Calculated properties

Ba2NF (#164), +4.5% biaxial strain parallel to (0001) by PBE (remark: without LO-TO splitting) → highest phonon wavenumber at q = 0 (without LO–TO splitting) 373 1/cm
AlTiBi2O6 (#123) by MACE-MPA-0 (machine-learned potential) (remark: without LO-TO splitting) → highest phonon wavenumber at q = 0 (without LO–TO splitting) 615 1/cm
TiMoCo4 (F-43m) by PET-OMat-S (machine-learned potential) (remark: without LO-TO splitting) → highest phonon wavenumber at q = 0 (without LO–TO splitting) 377 1/cm
YScBi2O6 (R3) by MACE-MPA-0 (machine-learned potential) (remark: without LO-TO splitting) → highest phonon wavenumber at q = 0 (without LO–TO splitting) 546 1/cm
Zn2Mg6BN (#123) by MACE-MPA-0 (machine-learned potential) (remark: without LO-TO splitting) → highest phonon wavenumber at q = 0 (without LO–TO splitting) 557 1/cm
K2CuAsCl6 (Fm-3m), on the lattice of K2CuSbCl6 by SevenNet-l3i5 (machine-learned potential) (remark: without LO-TO splitting) → highest phonon wavenumber at q = 0 (without LO–TO splitting) 230 1/cm
Pb2SnSi3Ge6 (#157), ε_biax = -2.4% in the (0001) plane, all other strains zero by PET-OMat-S (machine-learned potential) (remark: without LO-TO splitting) → highest phonon wavenumber at q = 0 (without LO–TO splitting) 354 1/cm
K4SbTaO6 (#143), -4.5% [0001] uniaxial strain, lateral dimensions fixed by PBE (remark: without LO-TO splitting) → highest phonon wavenumber at q = 0 (without LO–TO splitting) 766 1/cm
Sn2TiS3Se3 (#156) by PET-OMat-S+D3(BJ) (machine-learned potential) (remark: without LO-TO splitting) → highest phonon wavenumber at q = 0 (without LO–TO splitting) 335 1/cm
rock-salt YP (Fm-3m) by MACE-MPA-0 (machine-learned potential) (remark: without LO-TO splitting) → highest phonon wavenumber at q = 0 (without LO–TO splitting) 240 1/cm
GeSb2S2Te2, free-standing 2D crystal, biaxial strain ε_∥ = -1.6% by rVV10 (remark: without LO-TO splitting) → highest phonon wavenumber at q = 0 (without LO–TO splitting) 242 1/cm
SnGeSTe (#160), ε_biax = -3.6% in the (0001) plane, all other strains zero by PBEsol (remark: without LO-TO splitting) → highest phonon wavenumber at q = 0 (without LO–TO splitting) 206 1/cm
RhCaO2S (#123) by MACE-MPA-0 (machine-learned potential) (remark: without LO-TO splitting) → highest phonon wavenumber at q = 0 (without LO–TO splitting) 518 1/cm
EuGa2S2Se2 (Pm) by PET-OMat-S (machine-learned potential) (remark: without LO-TO splitting) → highest phonon wavenumber at q = 0 (without LO–TO splitting) 355 1/cm
Ga5P4As (#119) by GFN1-xTB (tight binding) (remark: without LO-TO splitting) → highest phonon wavenumber at q = 0 (without LO–TO splitting) 341 1/cm
MoSnSe4 (#10) by LDA (remark: without LO-TO splitting) → highest phonon wavenumber at q = 0 (without LO–TO splitting) 253 1/cm
B2 MgAu (#221) by SCAN (remark: without LO-TO splitting) → highest phonon wavenumber at q = 0 (without LO–TO splitting) 214 1/cm
Mg3SeTe2 (#156) by PET-OMat-S+D3(BJ) (machine-learned potential) (remark: without LO-TO splitting) → highest phonon wavenumber at q = 0 (without LO–TO splitting) 318 1/cm
wurtzite indium mononitride (#186) by PBE+D3 (remark: without LO-TO splitting) → highest phonon wavenumber at q = 0 (without LO–TO splitting) 542 1/cm; vs measured: InN (F-43m): highest zone-centre phonon 457 cm⁻¹ (film, Raman scattering)
FeSi-type cobalt monosilicide, +1.5% biaxial strain parallel to (111) by PET-MAD-S 1.6 (machine-learned potential) (remark: without LO-TO splitting) → highest phonon wavenumber at q = 0 (without LO–TO splitting) 432 1/cm; vs measured: unstrained CoSi (B20 cubic, P213): highest zone-centre phonon 423.4 cm⁻¹ (single crystal, 40 K, inelastic neutron scattering)
half-Heusler TiPtGe (F-43m), +1% biaxial strain in the (111) plane by r2SCAN (remark: without LO-TO splitting) → highest phonon wavenumber at q = 0 (without LO–TO splitting) 246 1/cm
NaCl-type sodium iodide by PBE (remark: without LO-TO splitting) → highest phonon wavenumber at q = 0 (without LO–TO splitting) 102 1/cm; vs measured: NaI (Fm-3m): highest zone-centre phonon 115 cm⁻¹ (film, far-infrared transmission)
Mn2FeCSi (#123) by PET-OMat-S (machine-learned potential) (remark: without LO-TO splitting) → highest phonon wavenumber at q = 0 (without LO–TO splitting) 711 1/cm
CaSr2O3 (#164) by revPBE+D3 (remark: without LO-TO splitting) → highest phonon wavenumber at q = 0 (without LO–TO splitting) 471 1/cm